Task: estimate the PET-OMat-S (machine-learned potential) result for Mg2Au2Ga in C2/m.
Answer: atomic volume 19.4 Å³/atom

Q: What does r2SCAN give for MgZnO2 in Pmmn (-0.75% biaxial strain in the (100) plane)?
A: The atomic volume is 9.4 Å³/atom.

Task: estimate the LDA result for orthorhombic BeZnSe₂ in No. 33 (remark: doubtful: it includes the strain energy of another functional's geometry).
Answer: heat of formation -0.72 eV per atom

Q: What does PBEsol give for orthorhombic HfNbFe in No. 74?
A: The atomic volume is 16.2 Å³/atom.

Task: estimate the PET-OMat-S (machine-learned potential) result for tetragonal V₈Au in No. 139 (ε_biax = -1% in the (001) plane) (remark: without LO-TO splitting).
Answer: highest optical phonon frequency at Γ 324 cm-1

Q: What does PBEsol give for rhombohedral Ga₂Al₃PSb₄ in No. 160?
A: The heat of formation is -0.16 eV per atom.

Q: What does PET-MAD-S 1.6+D3(BJ) (machine-learned potential) give for SiAsS in P-1 (-1.2% uniaxial strain along [100]) (remark: without LO-TO splitting)?
A: The highest optical phonon frequency at Γ is 525 cm-1.

Q: What does HSE06 give for orthorhombic SnGeO₄ in No. 47?
A: The calculated minimum direct band gap is 2.803 eV.

Task: estimate the r2SCAN result for cubic Cr₂MoFe in No. 225 (constrained to the V₂MoFe lattice) (remark: doubtful).
Answer: lowest zone-center optical phonon frequency (negative if imaginary) 231.2 cm-1

Experiment gives SrPdSn3 (I4mm) a volume of 25.77 Å³/atom (diffraction).
Task: estimate the r2SCAN+rVV10 result for tetragonal SrPdSn₃ in No. 107.
Answer: atomic volume 25.9 Å³/atom

Q: What does PBEsol give for trigonal BaZnO₂ in No. 152 (ε_[0001] = -3.6%, uniaxial) (remark: without LO-TO splitting)?
A: The highest optical phonon frequency at Γ is 618 cm-1.

Q: What does SCAN give for monoclinic SrCa₃Se₈ in No. 3 (remark: doubtful)?
A: The direction-averaged hole mass mh (harmonic mean) is 1.002 m_0.